Computed values

We ran TPSS on Ga2Pd2RhIrHf2 [#115] (keeping the Hf2IrRhCo2Ga2 lattice) and found that its average DOS within approximately ±0.2 eV of the Fermi level is 0.555 states/eV per atom. We ran GGA-PBEsol on Sr3C [#67] (keeping the Ba3C lattice) and found that its average DOS within approximately ±0.2 eV of the Fermi level is 1.128 states/eV per atom. We ran LDA on Al3Au2PtZr2Hf [#38] (under biaxial strain of -1.5% in the (001) plane) and found that its average DOS within approximately ±0.2 eV of the Fermi level is 0.377 states/eV per atom. When AlTl2MgCa [#119] is calculated with GGA-PBEsol, the average DOS within approximately ±0.2 eV of the Fermi level is 0.267 states/eV per atom. We ran r²SCAN+rVV10 on Ni3Pd3Co2 [#6] and found that its average DOS within approximately ±0.2 eV of the Fermi level is 0.864 states/eV per atom, its spin polarization near EF is -74.08 % and its largest single-site spin moment (m_max) is 2.154 μB. We ran PBEsol+SOC on Ni2Ge [P63/mmc] and found that its average DOS within approximately ±0.2 eV of the Fermi level is 0.614 states/eV per atom. We ran LDA on W2N3 [P63/mmc] (at 3 GPa) and found that its average DOS within approximately ±0.2 eV of the Fermi level is 0.419 states/eV per atom. When NiPtHf2Si4 [#6] is calculated with WC, the average DOS within approximately ±0.2 eV of the Fermi level is 0.279 states/eV per atom. We ran r²SCAN on NpS [#225] and found that its average DOS within approximately ±0.2 eV of the Fermi level is 1.824 states/eV per atom, its Fermi-surface average of vF is 1.655 10⁵ m/s, its spin polarization near EF is 71.01 % and its largest single-site spin moment (m_max) is 3.619 μB. In the lab, it shows an ordered moment of 0.7 μB (for Np). We ran BLYP on LaO3 [#63] and found that its average DOS within approximately ±0.2 eV of the Fermi level is 0.223 states/eV per atom. We ran MVS on TiNb3CN3 [R3m] (-4.5% biaxial strain in the (10-10) plane, other dimensions held) and found that its average DOS within approximately ±0.2 eV of the Fermi level is 0.337 states/eV per atom. When CaAg4P2 [R-3m] is calculated with PBEsol+D3(BJ), the average DOS within approximately ±0.2 eV of the Fermi level is 0.112 states/eV per atom. When GaIn4AsSb4 [R3m] (+1.5% uniaxial strain along [0001]) is calculated with HSE06, the average DOS within approximately ±0.2 eV of the Fermi level is 0.034 states/eV per atom. We ran GGA-PBEsol on CoZrSi [#186] and found that its average DOS within approximately ±0.2 eV of the Fermi level is 0.870 states/eV per atom. We ran PBEsol+SOC on Ni5Co3 [#123] (keeping the Co3Cu5 lattice) and found that its average DOS within approximately ±0.2 eV of the Fermi level is 1.078 states/eV per atom, its largest single-site spin moment (m_max) is 1.749 μB and its highest atom-resolved orbital moment mL in absolute value is 0.085 μB. We ran SG4 on ZrScP2 [#166] (+1.2% [0001] uniaxial strain) and found that its average DOS within approximately ±0.2 eV of the Fermi level is 0.378 states/eV per atom, its Fermi-surface average of vF is 6.290 10⁵ m/s, its elastic strain energy is 0.987 meV atom⁻¹ and its tension-positive uniaxial stress is 1.578 GPa. We ran LDA on Heusler Fe2MnSi (under biaxial strain of +3% in the (001) plane) and found that its average DOS within approximately ±0.2 eV of the Fermi level is 0.784 states/eV per atom, its Fermi-surface average of vF is 1.526 10⁵ m/s, its spin polarization near EF is 88.00 %, its largest single-site spin moment (m_max) is 2.252 μB, its elastic strain energy is 10.65 meV atom⁻¹ and its mean in-plane stress σ∥ (positive = tensile) is 7.983 GPa. When Ir2Ni [P-3m1] (+0.75% biaxial strain in the (11-20) plane) is calculated with r²SCAN+rVV10, the average DOS within approximately ±0.2 eV of the Fermi level is 1.183 states/eV per atom, the Fermi-surface average of vF is 4.249 10⁵ m/s, the elastic strain energy is 3.043 meV atom⁻¹ and the mean in-plane stress σ∥ (positive = tensile) is 4.938 GPa. We ran r²SCAN on MoTi3CN [#38] and found that its average DOS within approximately ±0.2 eV of the Fermi level is 0.489 states/eV per atom. We ran LDA on Ag2Co4MoTi [#115] and found that its average DOS within approximately ±0.2 eV of the Fermi level is 0.518 states/eV per atom. We ran LDA on Zn2NiMn [#139] (3 GPa) and found that its average DOS within approximately ±0.2 eV of the Fermi level is 0.565 states/eV per atom, its Fermi-surface average of vF is 3.757 10⁵ m/s, its spin polarization near EF is -50.48 % and its largest single-site spin moment (m_max) is 3.109 μB. When Ga3Pt2SrBa [#8] is calculated with HSE06, the average DOS within approximately ±0.2 eV of the Fermi level is 0.358 states/eV per atom. We ran HSE06 on Zr4FeNi [I422] and found that its average DOS within approximately ±0.2 eV of the Fermi level is 0.708 states/eV per atom, its Hill-averaged shear modulus GH is 20.63 GPa, its Hill Young's modulus EH is 58.66 GPa, its C11 is 165.4 GPa, its C12 is 163.5 GPa and its C13 is 67.57 GPa. We ran PBEsol+SOC on YMnCuP2 [I-4m2] (remark: not the ground state) and found that its average DOS within approximately ±0.2 eV of the Fermi level is 0.568 states/eV per atom, its largest single-site spin moment (m_max) is 1.556 μB and its highest atom-resolved orbital moment mL in absolute value is 0.034 μB. When PtFeSi [#194] (keeping the FeNiSi lattice) is calculated with LDA, the average DOS within approximately ±0.2 eV of the Fermi level is 0.938 states/eV per atom and the largest single-site spin moment (m_max) is 0.000 μB. When FeMnGe [#59] (under biaxial strain of +2.4% in the (001) plane) is calculated with GGA-PBEsol, the average DOS within approximately ±0.2 eV of the Fermi level is 0.591 states/eV per atom, the spin polarization near EF is -44.00 %, the largest single-site spin moment (m_max) is 2.803 μB, the MAE (positive for easy axis) is -0.089 meV atom⁻¹, the K_MCA (> 0 for an easy axis) is -1.099 MJ/m³ and the orbital part of the moment on the most strongly magnetic element is 0.026 μB. We ran HSE06 on PbGe3Se6 [#6] and found that its average DOS within approximately ±0.2 eV of the Fermi level is 0.222 states/eV per atom. We ran GGA-PBEsol on HgPb3S4 [#123] and found that its average DOS within approximately ±0.2 eV of the Fermi level is 0.115 states/eV per atom. When Ti2TaZrSi4 [#47] is calculated with r²SCAN+rVV10, the average DOS within approximately ±0.2 eV of the Fermi level is 0.508 states/eV per atom. We ran vdW-DF on InGa2B2Bi5 [#160] (under biaxial strain of +3.6% in the (0001) plane) and found that its average DOS within approximately ±0.2 eV of the Fermi level is 0.195 states/eV per atom. We ran r²SCAN+D3(BJ)-ATM on PdBaS2O [#63] and found that its average DOS within approximately ±0.2 eV of the Fermi level is 0.441 states/eV per atom. We ran WC on L12 AgPt3 (+1.5% [111] uniaxial strain) and found that its average DOS within approximately ±0.2 eV of the Fermi level is 0.951 states/eV per atom and its Fermi-surface average of vF is 4.107 10⁵ m/s.